Calculated properties

ZnCd3S3Te in P3m1, no. 156, -2% uniaxial deformation along [11-20] | r2SCAN | strain averaged over the two transverse directions: 0.667 %
InPd4Sn in Cmmm, no. 65 | PBEsol | electronic DOS in a window of about ±0.2 eV centered on the Fermi energy: 0.398 states/eV per atom
Cu4Mg4EuCa in P-1, no. 2 | HSE12s | electronic DOS in a window of about ±0.2 eV centered on the Fermi energy: 0.428 states/eV per atom | spin polarization near EF: 3.47 % | highest spin moment of any atom: 7.022 μ_B
PdNi6In3Sn2 in P-3m1 | SevenNet-l3i5 (machine-learned potential) | Voigt–Reuss–Hill shear modulus: 14.82 GPa | modulus of elasticity (Hill average): 42.72 GPa | elastic constant C11: 155.1 GPa | elastic constant C12: 128.2 GPa | elastic constant C13: 93.74 GPa | elastic constant C33: 160.3 GPa
cesium hydrosulfide in P21/m, no. 11, using the CsHSe cell parameters | PBEsol | me*: 0.38 m₀
In3GaAs2Sb2 in Pm | MACE-MPA-0 (machine-learned potential) | enthalpy of formation: -0.15 eV per atom
KNa2YCl6 in R3, -1.5% biaxial strain in the (0001) plane | MACE-MPA-0 (machine-learned potential) | strain energy per atom: 1.222 meV/atom | mean in-plane normal stress in the tension-positive convention: -0.440 GPa
Sn2Cu4La in I4/mcm, no. 140 | PET-OMat-S (machine-learned potential) | K0: 86 GPa
Au5Mn in Pmmn, no. 59, ferromagnetic order | PBEsol (remark: doubtful: two programs disagree under PBEsol) | index of refraction n for 193 nm light: 1.509
C11H20N2O3 in P1 | HSE06+D3(BJ) | calculated E_gap: 6.32 eV
CdNaRbTe2 in Cm, no. 8 | BLYP (remark: doubtful: it includes the strain energy of another functional's geometry) | energy difference ΔE with respect to the I-4m2 ordered configuration: 14.63 meV/atom
Mg2AsN3 in Cmc21, no. 36, +3.38% shear, axes [100] and [001] | DD-r2SCANH | calculated smallest direct gap: 5.019 eV | optical transition energy (median): 10.31 eV
monoclinic cobalt monogermanide | PBEsol | θD from the mean sound velocity: 467.1 K [expt.: CoGe (P213): Debye temperature = 403 K (calorimetric, T^3 term of the low-temperature heat capacity)]
Mg3SiS2F6 in P-3m1, no. 164 | r2SCAN+D3(BJ) | me*: 0.35 m₀
AgYSTe in R-3m, no. 166 | rev-vdW-DF2 | calculated E_gap: 1.41 eV
C18H10F3NO6S4 in P-1, no. 2, under an applied pressure of 1 GPa | rVV10 | mean atomic volume: 10.8 A^3/atom [expt.: C18H10F3NO6S4 (P-1) at ambient pressure: volume = 11.74 Å³/atom (300 K, diffraction)]